DFT results

| formula | symmetry | system | functional | volume [Å³/atom] | observed |
|---|---|---|---|---|---|
| Li6UO6 | R-3m, no. 166 | ε_biax = +1% in the (0001) plane | r2SCAN+D4 | 11.5 | unstrained Li6UO6 (R-3m): volume 11.35 Å³/atom (diffraction) |
| C18H10Cl2N2O4 | P21/c | at 1.5 GPa | r2SCAN+D3(BJ) | 9.2 | C18H10Cl2N2O4 (P21/c) at ambient pressure: volume 10.73 Å³/atom (300 K, diffraction) |
| SnPSe | Immm | - | DFT-PBEsol | 24.1 | - |
| ZnAl2Se4 | R-3m, no. 166 | - | r2SCAN+D3(BJ) | 23.2 | ZnAl2Se4 (I-4): volume 23.58 Å³/atom (diffraction) |
| In4N2PAs | Pmm2, no. 25 | - | DFT (r2SCAN) | 20.8 | - |
| Sc5AsS4 | Immm | - | hybrid DFT (HSE06) | 18.0 | - |
| SnCd3SeTe3 | Amm2, no. 38 | - | hybrid DFT (HSE06) | 33.0 | - |
| Sc8Si2N2Se3S | C2/m, no. 12 | - | BEEF-vdW | 18.0 | - |
| bilayer nickelate La3Ni2O6 | - | - | DFT (r2SCAN) | 13.7 | volume 13.83 Å³/atom (298 K, diffraction) |
| AgMnO2 | P-1, no. 2 | - | DFT (r2SCAN) | 12.5 | - |
| Ti2Rh2Co2ZnAl | Imma, no. 74 | - | DFT-PBEsol | 12.8 | - |
| Co3PdNi4 | C2/m, no. 12 | ε_biax = -1% in the (100) plane | DFT-PBEsol | 10.9 | - |